Computed values

At the r²SCAN+rVV10 level, NaSn2O2F5 (C2/m) shows a formation energy of -2.50 eV per atom.
According to r²SCAN+rVV10, tungsten rhenium selenide (WRe2Se4) (P-1, no. 2) has a density of 9.81 g/cm³ and a cohesive energy of 5.51 eV/atom.
At the r2SCAN meta-GGA level, intermetallic PtPb2 (Fm-3m, no. 225) shows a density of 13.13 g/cm³, an energy above competing phases of 8 meV/atom, a cohesive energy of 4.00 eV/atom and a states at Fermi level of 0.45 per eV per atom.
According to r2SCAN meta-GGA, CaP2Si (I-42d, no. 122) has a volume of 21.6 Å³ per atom.
According to HSE06 hybrid DFT, potassium zinc hydride (K3ZnH5) (I4/mcm, no. 140) has a theoretical band gap of 4.81 eV.
At the DFT code (PBEsol) level, Al2O3: α-Al2O3 with 1 F and 2 O added, in charge state −1, structure 1a4657 shows an energy from the start of -0.52 eV.
According to r²SCAN+rVV10, strontium gallium aluminum arsenide (Sr3GaAlAs4) (C2, no. 5) has a density of 4.56 g/cm³, an energy above competing phases of 1 meV/atom and a cohesive energy of 3.88 eV/atom.
At the r2SCAN meta-GGA level, GdCu (Cmcm) shows a volume of 22.0 Å³ per atom. As measured, GdCu (Pm-3m) has a volume of 21.47 Å³/atom (diffraction).
According to r²SCAN+rVV10, a (010) slab of lanthanum iridium germanide (La2IrGe2) (Cmcm, no. 63) has a surface energy of 0.68 J/m².
According to r2SCAN meta-GGA, wurtzite copper iodide has a shear modulus of 16 GPa and a Young's modulus of 42 GPa.
According to PBE+U, Pd(100)|NiO|MgO at +1.2% strain has a work function of 3.41 eV, an ordering energy of 80.0 meV, a film's stress of -10.1 N/m and a work of separation of 0.800 J/m².
At the DFT code (PBEsol) level, BN: monolayer hexagonal BN with 2 C and 1 Si added, and 1 B and 1 N removed, structure b9b36c shows an energy from the start of -0.94 eV.
At the Quantum ESPRESSO (PBE) level, 20 µm of 2H-C, doped to 4e15 cm⁻³ shows a breakdown voltage of 3960 V, a field at which electrons ionise 10⁴ times per cm of 7.32 MV/cm and a holes' ionisation threshold of 6.40 eV.
At the optB86b-vdW level, AsI2Sc2 (R-3m, no. 166) shows a formation energy of -1.39 eV per atom.
At the r2SCAN meta-GGA level, H2NaO4V (Pnma, no. 62) shows a density of 2.35 g/cm³, an energy above competing phases of 63 meV/atom and a cohesive energy of 4.62 eV/atom.
According to r2SCAN meta-GGA, an orthorhombic Au2Pb(001) slab (another cut) has a surface energy of 0.63 J/m².
At the r2SCAN meta-GGA level, strontium calcium oxide (SrCa4O5) (R-3m, no. 166) shows a density of 3.77 g/cm³, an energy above competing phases of 18 meV/atom and a cohesive energy of 5.59 eV/atom.
According to r2SCAN meta-GGA, magnesium platinum silicide (MgPtSi) (Pnma, no. 62) has a density of 8.58 g/cm³, a cohesive energy of 4.79 eV/atom and a states at Fermi level of 0.28 per eV per atom.
According to r2SCAN meta-GGA, CaBeF4 (calcium fluoroberyllate) (I4_1/a, no. 88) has a formation energy of -3.89 eV per atom.
According to r2SCAN meta-GGA, CdGeK2O4 (I-4, no. 82) has a net magnetic moment of 0.00 μB per atom.
At the r2SCAN meta-GGA level, K2SiTe3 (C2/m, no. 12) shows a volume of 39.2 Å³ per atom.
At the r²SCAN+rVV10 level, an AcHKSb(001) slab (P4/nmm, no. 129) shows a work function of 2.82 eV.
At the r2SCAN meta-GGA level, potassium lanthanum titanium oxide (KLaTi2O6) (Cmcm, no. 63) shows a mean surface energy of the equilibrium shape of 0.46 J/m², a share of the equilibrium shape on its main form of face of 69 %, a flatness of the equilibrium shape of 4.06, an elongation of the equilibrium shape of 1.08, a sphericity of the equilibrium shape of 0.65 and a formation energy of a 5 nm particle of -3.237 eV per atom.
According to r²SCAN+rVV10, an AsNSr3(110) slab (Pm-3m, no. 221) has an ionization potential of 1.80 eV.
According to r2SCAN meta-GGA, zirconium nickel phosphide (ZrNi2P2) (I4/mmm, no. 139) has a density of 6.97 g/cm³, an energy above competing phases of 101 meV/atom, a cohesive energy of 5.26 eV/atom and a states at Fermi level of 0.30 per eV per atom.
According to r²SCAN+rVV10, a BaGeNi2Si(100) slab (Amm2, no. 38) (no spin) has a work function of 1.64 eV.
According to our DFT code (PBEsol), the Si supercell with 1 N and 2 Si inserted (structure 390437) has an energy from the start of 0.51 eV.
At the GGA-PBE level, the (110) surface of ThRh3 (Pm-3m) shows a work function of 3.86 eV.
According to VASP (PBEsol), a ZnTe-based mixed crystal with 11% ZnSe and dopant densities of 10^20.35 lithium and 10^20.2 aluminum atoms per cm³, grown with anion share 0.8 at 1000 °C has a log10 of the holes per cm³ of 19.79, an acceptor level of 0.0488 eV, a log10 of the solubility per cm³ of 21.12 and a supersaturation of -0.216 eV.
At the r2SCAN meta-GGA level, CeAs (Fm-3m) shows a volume of 28.2 Å³ per atom. When CeAs (Fm-3m) is measured, the volume is 27.82 Å³/atom (diffraction).
According to VASP (RPBE), Pt/Pd/Re(0001) at 150 °C has a lowest exchange energy with the second layer of -0.10 eV, a desorption temperature of 388 K and a CO coverage of 0.25 ML.
According to r²SCAN+rVV10, the (10-17) surface of Sn4As3 (R-3m) has a surface energy of 0.54 J/m².